First-principles data

According to r2SCAN meta-GGA, a Zr8Ga4CN3(10-10) slab (P-3m1) has a surface energy of 1.62 J/m².
At the optB86b-vdW level, DyBr2Cl (C2/m) (remark: 4f moments left out) shows a net magnetic moment of 0.00 μB per atom.
At the RPBE against the same mixture relaxed again level, CaPdSi (P21/c) (compare: mixture) shows an energy in RPBE above the mixture of its competing phases of 4 meV per atom.
According to r2SCAN+rVV10, TaFe2B2 (I4/mmm) (remark: the magnetic order is undecided) has a net magnetic moment of 0.00 μB per atom.
At the derived from HSE06, and from the study of doping limits (r2SCAN+rVV10, against HSE06's band edges) level, chalcopyrite copper gallium selenide shows a span between the two doping limits of 1.20 eV.
At the DFT (PBEsol) level, a V3GeC(130) slab (Cmcm) shows a work function of 4.56 eV.
According to HSE06 hybrid DFT, K2SrSnTe4 (I-42m) has a theoretical least direct gap of 1.63 eV and a theoretical band gap with spin-orbit coupling of 1.57 eV.
According to r2SCAN meta-GGA, ZrCu2Zn9 (I41/amd) has a volume of 14.2 Å³ per atom.
At the r2SCAN meta-GGA level, Tb2Co2In (Cmmm) (remark: 4f moments left out) shows a net magnetic moment of 0.00 μB per atom.
At the r2SCAN meta-GGA level, a ScNi5(21-30) slab (P6/mmm) shows a surface energy of 2.25 J/m².
According to HSE06 hybrid DFT, ZnAs2 (zinc diarsenide) (I4122) has a theoretical least direct gap of 1.55 eV and a theoretical band gap with spin-orbit coupling of 1.08 eV. When ZnAs2 (P21/c) is measured, the band gap is 0.98 eV (300 K, exciton line in transmission plus binding energy) and the band gap is 0.9 eV (298 K).
At the r2SCAN, against HSE06's band edges level, Bi on Ti's site in Ti2ON2 (P1) shows a defect's donor level, below the conduction-band bottom of 0.89 eV, a defect's acceptor level, above the valence-band top of 1.20 eV and a defect's deepest level, from the nearer band edge of 0.89 eV.
At the r2SCAN+rVV10 level, KBiO2 (C2/c) shows a formation energy of -1.54 eV per atom.
At the r2SCAN meta-GGA level, KAg2In3 (P6/mmm) shows a net magnetic moment of 0.00 μB per atom.
At the r2SCAN meta-GGA level, a Ca3NiPd(001) slab (P21/m) (spin-unpolarized) shows a work function of 2.84 eV.
At the r2SCAN meta-GGA level, a dilute Rh impurity in Fe3Co7 (C2/m) shows a heat of solution of Rh of -0.04 eV, a heat of solution of Rh at saturation of 0.03 eV and a change of volume by one atom of Rh of 3.1 Å³.
At the r2SCAN meta-GGA level, V4GaC3 (P63/mmc) shows a shear modulus of 174 GPa and a Young's modulus of 420 GPa.
According to r2SCAN meta-GGA, AgGa31Sb8As24 (R3m) has a volume of 24.3 Å³ per atom.
At the r2SCAN meta-GGA level, a dilute S impurity in YTaN2 (Pnma) shows a heat of solution of S on N's site of -0.74 eV, a heat of solution of S on N's site at saturation of 2.31 eV and a change of volume by one atom of S on N's site of 10.6 Å³.
According to r2SCAN meta-GGA, the (10-11) surface of HfRuGe (P-62m) has a surface energy of 2.16 J/m².
At the r2SCAN meta-GGA level, AuAsSe (Pnma) shows a volume of 25.1 Å³ per atom.
According to HSE06 hybrid DFT, TbBiCl6 (C2) (remark: 4f levels left out) has a theoretical band gap of 5.08 eV.
According to r2SCAN+rVV10, Bi2WO6 (BWO) (C2/m) has a density of 9.42 g/cm³, an energy above competing phases of 21 meV/atom and a cohesive energy of 5.25 eV/atom. Experimentally, Bi2WO6 (Pca21) has a density of 9.5 g/cm³.
At the r2SCAN meta-GGA level, the (102) surface of YZrRu2 (P4/mmm) shows a surface energy of 2.05 J/m².
According to r2SCAN+rVV10, HfZr4N4 (C2/m) has a theoretical band gap of 0.00 eV.
According to r2SCAN+rVV10, Pd7Ag2 (P-31m) has a volume of 15.2 Å³ per atom.
According to r2SCAN meta-GGA, ZnAlAsSe (Pmn21) has a bulk modulus of 69 GPa.
According to r2SCAN meta-GGA, Y7RhPd40Sn8 (I4/mmm) has a density of 9.88 g/cm³, an energy above competing phases of 56 meV/atom, a cohesive energy of 4.65 eV/atom and a states at Fermi level of 0.24 per eV per atom.
At the r2SCAN meta-GGA level, the (301) surface of FeNi4Pt4 (I4/mmm) shows an adsorption energy of whole H2O in r2SCAN of -0.60 eV.
According to r2SCAN meta-GGA, the (001) surface of SrRu2Ge2B (P4/mmm) has a work function of 1.92 eV.
At the QSGW level, BiAsTeSe2 (R3m) shows a least direct gap by QSGW of 0.57 eV.
At the r2SCAN meta-GGA level, In3AsO7 (C2221) shows a theoretical least direct gap of 1.77 eV.